First-principles data

## CaZnGe (P63/mmc)
PBEsol results
bulk modulus: 55 GPa

## BaZr6Sn (Cmcm, No. 63)
r2SCAN results
surface energy γ of the lowest-energy face in its most stable termination: 0.21 J m-2
Φ (lowest-energy face, lowest-energy termination): 1.96 eV

## FeNi2Te (Amm2, No. 38)
r2SCAN results
mass density: 8.21 g cm⁻³
E_compound − E_competing phases: 79 meV atom⁻¹
E_coh: 4.14 eV/atom
total density of states (TDOS) at E_F: 0.63 per eV per atom

## WC (tungsten carbide) (P63/mmc, No. 194), spin polarisation off
r2SCAN results
cell volume per atom: 10.5 Å^3/atom
measured: WC (P-6m2): volume = 10.38 Å³/atom (diffraction)

## BiTi8O7 (Cmmm, No. 65)
r2SCAN results
remark: the magnetic order is undecided
magnetic moment per atom: 0.06 μB per atom

## NbZnGa2 (I4/mmm, No. 139), (101)-oriented surface, sites: 2
RPA, on RPBE's structures results
E_ads^RPA(CO): -1.35 eV

## Ba2AcSF5 (P4/nmm, No. 129)
r2SCAN results
bulk modulus: 71 GPa

## AgBiO3 (Im-3)
r2SCAN results
cell volume per atom: 14.1 Å^3/atom
measured: AgBiO3 (R-3): volume = 14.81 Å³/atom (diffraction)

## YUO4 (I41/amd)
r2SCAN results
bulk modulus: 207 GPa

## ordered Hf0.2Ti0.8O2 (P-421m, No. 113)
r²SCAN+U results
enthalpy of formation: -3.39 eV/atom

## In2SiO5 (C2/c, No. 15)
HSE06 results
enthalpy of formation: -2.11 eV/atom

## K2La2Se3 (R-3m, No. 166)
vdW-DF-cx results
E_exfol: 23.8 meV/Å^2

## MgRu(SO4)2 (C2/m)
HSEsol results
cell volume per atom: 10.9 Å^3/atom

## Lu2GaSi2 (P4/mbm, No. 127)
r2SCAN results
cell volume per atom: 18.9 Å^3/atom

## CuCrO4 (P-1), (100) surface
r²SCAN+U+rVV10 results
surface energy per unit area: 0.27 J m-2

## TlNbO3 (thallium niobate) (R3m, No. 160), (11-20)-oriented surface
r2SCAN results
surface energy per unit area: 0.56 J m-2

## Nd2Ni2S (R-3m), (01-15) surface
r2SCAN results
work function Φ: 3.16 eV

## Cu23O12 (P-3m1)
r2SCAN results
bulk modulus: 101 GPa

## Ca2YHf3Sb6 (C2/m)
r2SCAN results
enthalpy of formation: -0.93 eV/atom

## WFeSi (F-43m, No. 216)
r2SCAN results
G-modulus: 136 GPa
Young's modulus: 347 GPa

## Na2InGaGe4N8 (P-4, No. 81)
r²SCAN+rVV10 results
mass density: 5.39 g cm⁻³
E_compound − E_competing phases: 94 meV atom⁻¹
E_coh: 4.22 eV/atom

## CaNdNiTaO6 (P-1, No. 2), (011)-oriented surface
band alignment (HSE06, as a correction to r²SCAN+U) results
remark: about 1.7 eV more on a face of like energy; 4f levels left out
E_v(GaAs) − E_v at the HSE06 level: 0.42 eV

## PtSiS (Pca21), element: Si
r²SCAN, initial state alone results
average silicon 2p3/2 XPS binding energy (initial-state estimate): 98.94 eV
range of initial-state Si 2p3/2 binding energies across sites: 0.00 eV

## NbMo2O6 (P42/mnm, No. 136), (210)-oriented surface
r2SCAN results
surface energy per unit area: 1.37 J m-2

## LiGeVO4 (Imma, No. 74), element: O, face: (0 0 1)
r²SCAN+U results
energy to create one oxygen vacancy on a crystal facet: 3.27 eV

## Tl3AsSe3 (R3m), (10-11) surface
r²SCAN+rVV10 results
surface energy per unit area: 0.23 J m-2

## AlB2-type scandium diboride, (11-22)-oriented surface
r2SCAN results
work function Φ: 3.67 eV
measured: ScB2 (P6/mmm): work function = 2.9 eV (Richardson constant 4.6, thermionic emission)

## BiMgZnVO6 (Ama2, No. 40)
HSEsol results
magnetic moment per atom: 0.00 μB per atom

## CsMg5H11 (P-421m, No. 113)
r²SCAN+rVV10 results
cell volume per atom: 12.5 Å^3/atom

## LaRu2SiC (Cmcm, No. 63)
r2SCAN results
bulk modulus: 176 GPa

## Cu2CdGeO4 (C2/c, No. 15)
HSE06 results
calculated band gap E_g: 1.78 eV

## Y7Sc4AlN12 (Cm, No. 8)
HSEsol results
calculated band gap E_g: 1.30 eV